DFT results

| Formula | Space group | System | Method | Remark | Result | experiment |
|---|---|---|---|---|---|---|
| Au (gold) | Fm-3m, #225 | - | DFT-PBEsol | - | density of states within about 0.2 eV of the Fermi level 0.284 states/eV per atom; mean Fermi velocity 13.36 10⁵ m/s; shear modulus (Hill average) 24.10 GPa; Young's modulus (Hill average) 69.17 GPa; elastic constant C11 194.9 GPa; elastic constant C12 168.2 GPa | shear modulus 27.5 GPa, Young's modulus 80 GPa, C11 186 GPa (fcc, single crystal, 298 K), C12 163.8 GPa (fcc, single crystal, 298 K, adiabatic) |
| LiI (lithium iodide) | P63/mmc, #194 | - | RPBE+D3 | - | static permittivity 18.4 | LiI (Fm-3m): static permittivity 16.85 |
| ordered MnCo2In0.5Al0.5 | R-3m, #166 | - | MACE-MPA-0 (machine-learned potential) | - | energy of formation -0.15 eV/atom | - |
| L12 VIr3 | - | - | DFT (LDA) | - | volume 13.4 Å³/atom | volume 13.83 Å³/atom (diffraction) |
| SnSb2S2Te2 | - | sheet, +1% in-plane biaxial strain | DFT-PBE | - | energy relative to the unstrained cell 1.419 meV/atom; mean in-plane stress, positive in tension 1.029 N/m | - |
| BaSnZr2O6 | Cmcm, #63 | - | MACE-MPA-0 (machine-learned potential) | - | bulk modulus 130 GPa | - |
| MoReS4 | - | sheet, +1.6% biaxial strain in its plane | WC | - | calculated band gap 0.00 eV | - |
| hexagonal Laves phase HfFe2 | - | - | DFT-PBEsol | - | volume 13.5 Å³/atom | - |
| Sn2GeSi | Cm | - | RPBE | - | density of states within about 0.4 eV of the Fermi level 0.062 states/eV per atom | - |
| Hf2ZrS5Se | P3m1 | +1.5% biaxial strain in the (0001) plane | r2SCAN+D3(BJ) | - | volume 23.4 Å³/atom | - |
| L12 AuCu3 | - | - | BLYP | doubtful | mean Fermi velocity 9.010 10⁵ m/s | - |
| wurtzite magnesium sulfide | P63mc, #186 | - | mBJ | - | calculated band gap 4.99 eV | - |
| TiSF2 | P4/mmm, #123 | - | AM05 | - | calculated smallest direct gap 0.191 eV | - |
| Co2PdFe | P21/m, #11 | biaxial ε_∥ = -2.25%, (001) plane | DFT (LDA) | - | net moment 1.53 μB/atom | - |
| rutile (titanium dioxide) | - | uniaxial strain ε = -2% along [100] | DFT-PBEsol | without LO-TO splitting | top optical phonon 800 cm-1 | unstrained TiO2 (rutile, P42/mnm): highest zone-centre phonon 826 cm⁻¹ (Raman) |
| YHfNO2 | Pmma, #51 | - | MACE-MPA-0 (machine-learned potential) | - | energy of formation -2.65 eV/atom | - |
| trigonal tellurium | - | +2.25% uniaxial deformation along [1-100], cell otherwise fixed | DFT-PBEsol | - | lowest optical phonon at the zone centre (negative if imaginary) 80.22 cm⁻¹ | - |
| CdGeI6 | - | sheet, -0.8% in-plane biaxial strain | DFT-PBEsol | - | energy relative to the unstrained cell 0.592 meV/atom; mean in-plane stress, positive in tension -0.194 N/m | - |
| YSc4InN6 | Cm | - | DFT-PBE | - | hole mass (harmonic mean over directions) 0.631 m_e | - |
| AuCo2Sn | P-6m2 | spins alternating (0001) planes | DFT-PBE | doubtful: it includes the strain energy of another functional's geometry | energy relative to the ferromagnetic start 205.7 meV per Co atom | - |
| W5MoN6 | P-6m2, #187 | biaxial ε_∥ = +1.5%, (0001) plane | revPBE | - | calculated band gap 0.00 eV | - |
| cubic perovskite sodium magnesium fluoride | - | - | DFT-PBE | - | volume 12.7 Å³/atom | NaMgF3 (Pnma): volume 11.15 Å³/atom (4 K, diffraction) |
| ordered Mg0.5Zn0.5O | P4/mmm, #123 | biaxial ε_∥ = -3%, (001) plane | rigid-ion Morse (force field) | - | lowest optical phonon at the zone centre (negative if imaginary) 198.7 cm⁻¹ | - |
| t-zirconium dioxide | - | - | DFT (LDA) | doubtful: it includes the strain energy of another functional's geometry | energy relative to the fluorite structure -9.60 meV/atom | - |